DFT results

## ZrSn3S6Te2 [P3m1]
r2SCAN+D3(BJ) results
remark: without LO-TO splitting
top zone-centre optical mode: 341 cm⁻¹

## Pd4TaW [P4/mmm]
SOGGA results
average DOS within approximately ±0.2 eV of the Fermi level: 0.724 states/eV per atom

## monoclinic HfO2 [P21/c], at 6 GPa
DFT (r2SCAN) results
remark: without LO-TO splitting
top zone-centre optical mode: 782 cm⁻¹
lab value: HfO2 (P21/c) at ambient pressure: highest zone-centre phonon = 773 cm⁻¹ (Raman scattering)

## CoB [Pnma]
hybrid DFT (HSE06) results
minimum optical phonon frequency ω_min at the Γ point (imaginary modes negative): 197.2 cm⁻¹